Within r2SCAN+SOC, La2AgSi3 (Fmmm, No. 69) is found to have an electronic DOS in a window of about ±0.4 eV centered on the Fermi energy of 0.385 states/eV per atom.

CaIrCoSi2 (I-4m2) was studied in HSE06, where its computed band-gap energy equals 0.00 eV.

Within r2SCAN, Sn_Si in Ti8Si2C3N3 (P-3m1, No. 164) (16.7% Sn-doped) is found to have a unit cell dimension a of 3.036 angstrom, a unit-cell parameter c of 22.76 angstrom, a mean dopant-site bond length (CN = 12) of 2.913 angstrom and a lattice volume change on a per-atom basis of 1.368 %.

Neutral Al_Li in Rb2LiAlH6 (P-3m1, No. 164) (60 atoms/cell) was studied in PBEsol, where its computed largest Eg near the Fermi energy equals 1.785 eV and its computed HOMO-LUMO gap equals 0.073 eV.

Li_Zn (next to 3 Pd) in Ba4PdCuZn2 (P-6m2, No. 187) (1 in every 8 substituted) was studied in r2SCAN, where its substitutional energy equals 0.48 eV.

Within LDA, S_As (site 1 of 2) in CaAsSe3 (P1, No. 1) (1 in every 6 substituted) (remark: doubtful: the moment doesn't fit the electron count, so bands are partly filled on this k-mesh) is found to have a computed largest Eg near the Fermi energy of 0.393 eV and a computed HOMO-LUMO gap of 0.000 eV.

Within r2SCAN, Hf_Ti (14-fold site) in Ti4Ru5Al (P4/mmm, No. 123) (12.5% Hf-doped) is found to have a unit cell dimension a of 3.074 angstrom, a unit-cell parameter c of 15.30 angstrom, a mean dopant-site bond length (CN = 14) of 2.862 angstrom and a lattice volume change on a per-atom basis of 1.805 %.

Within r2SCAN, a (110)-oriented beta-TaNO surface (3.5 Å slab) is found to have a computed minimum direct band gap of 2.130 eV. Experimentally, bulk TaNO (P21/c) has a smallest direct gap of 2.67 eV (powder, optical).